HSE06 run on Al4CN2O [I-42m] finished: E_f = -1.43 eV atom⁻¹
PBEsol run on MnSrSeO6 [P312] finished: E_f = -1.75 eV atom⁻¹
PBEsol run on GaFeU [P-62m] finished: E_f = -0.20 eV atom⁻¹
PET-OMat-S (machine-learned potential) run on AgTi [Fd-3m] finished: E_f = 0.24 eV atom⁻¹; vs experimental value: AgTi (P4/nmm): formation enthalpy = -3.199 kJ/mol (powder, direct synthesis calorimetry)
rev-vdW-DF2 run on Ga4TeSeS2 [P1] finished: E_f = -0.56 eV atom⁻¹
r2SCAN run on AgYS2O8 [C2/m] finished: E_f = -1.96 eV atom⁻¹
HSE06 run on CeCuHf2N4 [Cmcm] (remark: doubtful: it includes the strain energy of another functional's geometry) finished: E_f = -1.44 eV atom⁻¹
HSE06+D3(BJ) run on H5PCl2 [Imm2] finished: E_f = -0.35 eV atom⁻¹
r2SCAN run on In5Ag2 [C2/m] (remark: doubtful: it includes the strain energy of another functional's geometry) finished: E_f = 0.03 eV atom⁻¹
r²SCAN+rVV10 run on Co5IrWTa [Amm2] finished: E_f = -0.08 eV atom⁻¹
PBEsol run on CsNaZnS2 [C2/c] finished: E_f = -1.05 eV atom⁻¹
rev-vdW-DF2 run on BiAuCa [P63/mmc] finished: E_f = -0.59 eV atom⁻¹